- Sc3TaO7 [C2221], +1.6% biaxial strain in the (010) plane: mBJ CBM effective mass 1.69 mₑ
- hexagonal PbCdSSe [P6$_{3}$mc], -0.75% uniaxial strain along [0001]: GGA-PBE V/N 30 Å3/atom
- hcp elemental ruthenium, at 5 GPa: GGA-PBEsol volumetric change -1.375 %
- cubic magnesium tin nitride (Mg$_{4}$SnN$_{4}$) [P$\bar{4}$3m]: GGA-PBE bulk modulus 99 GPa
- triclinic SiSSe [P1]: HSE06@PBE calculated band gap 3.5 eV
- orthorhombic ditantalum pentoxide [Cmmm]: GGA-PBEsol V/N 14 Å3/atom [expt.: Ta2O5 (Pmmm): volume 12.73 Å³/atom (diffraction)]
- rhombohedral silver bismuth oxide (AgBiO$_{2}$) [R$\bar{3}$m]: r²SCAN calculated band gap 0.2 eV
- Pb2SnHfO6 [R3m], -3% uniaxial strain along [11-20]: GGA-PBEsol CBM effective mass 0.35 mₑ
- geikielite (MgTiO3) [R-3], -2% biaxial strain in the (0001) plane: GGA-PBE V/N 10 Å3/atom [expt.: unstrained MgTiO3 (R-3): volume 10.26 Å³/atom (diffraction)]
- orthorhombic lead hafnium titanium oxide (Pb$_{2}$HfTiO$_{6}$) [Pmm2]: GW (G0W0@PBE) calculated band gap 3.6 eV
- Nb2WMoS8 [Pmm2]: rev-vdW-DF2 near-Fermi-level density of states (DOS, window half-width ≈ 0.4 eV) 0.388 states/eV per atom
- cubic beryllium monoxide [F$\bar{4}$3m], -1.6% biaxial strain in the (111) plane: GGA-PBE calculated band gap 6.8 eV [expt.: unstrained BeO (P63mc): band gap 10.6 eV]
- γ-tritin tetranitride: GGA-PBE (remark: doubtful: the gap is so narrow that the bands may be inverted) CBM effective mass 0.07 mₑ
- rhombohedral sodium tantalum niobium oxide (Na$_{2}$TaNbO$_{6}$) [R3]: MACE-MPA-0 (machine-learned potential) Voigt–Reuss–Hill shear modulus 57.72 GPa, E$_{VRH}$ 147.5 GPa, elastic stiffness c11 208.5 GPa, elastic stiffness c12 68.78 GPa, elastic stiffness c13 64.25 GPa, elastic stiffness c33 186.9 GPa
- cubic barium titanium ruthenium oxide (Ba$_{2}$TiRuO$_{6}$) [Fm$\bar{3}$m], started as I4/m: GGA-PBEsol (remark: doubtful) magnetization M 0.2 Bohr magnetons per atom
- trigonal HgMg$_{3}$S$_{2}$Se$_{2}$ [P3m1], -2% biaxial strain in the (11-20) plane: HSE06@PBE calculated direct band gap 2.064 eV
- rhombohedral Ga$_{2}$Al$_{3}$P$_{4}$As [R3m]: r²SCAN directional harmonic mean hole mass ⟨1/m$_{h}$*⟩⁻¹ 0.330 mₑ
- Al3GaO6 [Cm]: GGA-PBEsol CBM effective mass 0.35 mₑ
- BiNbTe5 [Pm]: PET-OMat-S (machine-learned potential) V/N 53 Å3/atom
- orthorhombic HfTiNi$_{2}$Sn$_{2}$ intermetallic [Pmn2$_{1}$], +1.5% biaxial strain in the (100) plane: PET-MAD-S 1.6 (machine-learned potential) lowest zone-center optical phonon frequency (negative if imaginary) 74.36 cm^-1
- SnSe2 [Ibam]: r²SCAN+rVV10 V/N 33 Å3/atom [expt.: SnSe2 (P-3m1): volume 25.74 Å³/atom (diffraction)]
- tetragonal Ga$_{3}$P$_{2}$As [I$\bar{4}$m2]: GFN1-xTB (tight binding) Voigt–Reuss–Hill shear modulus 35.31 GPa, E$_{VRH}$ 89.74 GPa, elastic stiffness c11 118.2 GPa, elastic stiffness c12 28.99 GPa, elastic stiffness c13 48.56 GPa, elastic stiffness c33 98.59 GPa
- tetragonal bismuth telluride (Bi$_{2}$Te) [P4/nmm], at 0.5 GPa: DFT-LDA near-Fermi-level density of states (DOS, window half-width ≈ 0.2 eV) 0.592 states/eV per atom
- orthorhombic Na$_{2}$MgSiO$_{4}$ [C222$_{1}$], on the lattice of Na2CdSiO4: r²SCAN ⟨d$_{NN}$⟩ 1.884 Å, mean distance between the magnesium site and the 4 closest atoms 1.992 Å